First-principles data

crystal & space group & system & functional & result & lab value \\
\hline
monoclinic Rb$_2$InGe$_4$As$_7$ & Cm & - & DFT (r2SCAN) & K$_0$ 23 GPa & - \\
Cs2Rb2O & Pbam & (111) surface & r²SCAN+rVV10 & work function Φ 1.90 eV & - \\
orthorhombic La$_3$RhSn (103) & Pnma & - & DFT (r2SCAN) & work function Φ 2.54 eV & - \\
trigonal MgSb$_2$O$_6$ & P$\bar{3}$1m & - & hybrid DFT (HSE06) & formation energy from the elements -1.72 eV atom⁻¹ & MgSb2O6 (bystromite (tetragonal), P42/mnm): formation enthalpy -1743 kJ/mol (powder, 298.15 K, high-temperature oxide melt solution calorimetry) \\